We ran DFT-HSE06 on ZnSiO3 in Cmme and found that its theoretical electronic band gap is 5.39 eV.
When γ-tritin tetranitride is calculated with DFT-HSE06, the theoretical electronic band gap is 1.71 eV. Experimentally, it has a band gap of 1.55 eV (γ, spinel).
We ran DD-RSH-CAM with spin-orbit coupling on Sr3GaN3 in P6_3/m, #176 and found that its theoretical electronic band gap is 1.74 eV.
We ran DFT-r2SCAN on AgHg2AlTe4 in I-42m, #121 and found that its theoretical electronic band gap is 0.51 eV.
We ran HSE06+D3 on In2GeS in I-42d, #122 and found that its theoretical electronic band gap is 0.81 eV.
When MgCdSe2 in P-4m2 is calculated with DD-r2SCANH with spin-orbit coupling, the theoretical electronic band gap is 3.01 eV.
We ran r2SCAN+rVV10 on Cu2MoO5 in C2/m, #12 and found that its theoretical electronic band gap is 0.92 eV.
When Li8TaO6 in P-1, #2 is calculated with DFT-HSE06, the theoretical electronic band gap is 1.72 eV.
We ran DFT-HSE06 on Sn3(PO4)F3 in R3, #146 and found that its theoretical electronic band gap is 4.92 eV. When it is measured, the band gap is 4.31 eV (powder, 295 K, diffuse reflectance).
We ran DFT-HSE06 on AlCrO3 in R-3 and found that its theoretical electronic band gap is 5.32 eV.
We ran r2SCAN+rVV10 on Pt2SnBi3 in Pm, #6 and found that its theoretical electronic band gap is 0.00 eV.
When CaScO(BO3) in Pnma, #62 is calculated with an optimally tuned hybrid, the theoretical electronic band gap is 7.34 eV.
We ran DFT-HSE06 on neodymium sulphate in C2/c, #15 (remark: 4f levels left out) and found that its theoretical electronic band gap is 7.27 eV.
When CaY2O4 in Fd-3m, #227 is calculated with PBE0, the theoretical electronic band gap is 6.53 eV.
When Dy2(CN2)3 in C2/m, #12 is calculated with rev-vdW-DF2 (remark: 4f levels left out), the theoretical electronic band gap is 2.36 eV.
We ran DFT-r2SCAN on Mn3Os13 in Amm2 and found that its theoretical electronic band gap is 0.00 eV.
When SrGeTeO6 in P312 is calculated with DD-RSH-CAM with spin-orbit coupling, the theoretical electronic band gap is 7.18 eV.
When Zn4BeS5 in I-4, #82 is calculated with DFT-HSE06, the theoretical electronic band gap is 3.88 eV.
When topaz-type Al2GeO4F2 is calculated with DFT-HSE06, the theoretical electronic band gap is 6.48 eV.
When Ca3Ga2Si3O12 in Ia-3d is calculated with TASK, the theoretical electronic band gap is 6.69 eV.
When Er3Au3Sb4 in I-43d, #220 is calculated with DFT-HSE06 (remark: 4f levels left out), the theoretical electronic band gap is 0.96 eV.
We ran G0W0 with spin-orbit coupling on Li3LaAs2 in P-3m1, #164 and found that its theoretical electronic band gap is 0.82 eV.
We ran DFT-HSE06 on FeAlO3 in R-3, #148 and found that its theoretical electronic band gap is 3.51 eV.
We ran DFT-HSE06 on Ag2HgSnSe3S in Cm, #8 and found that its theoretical electronic band gap is 0.60 eV.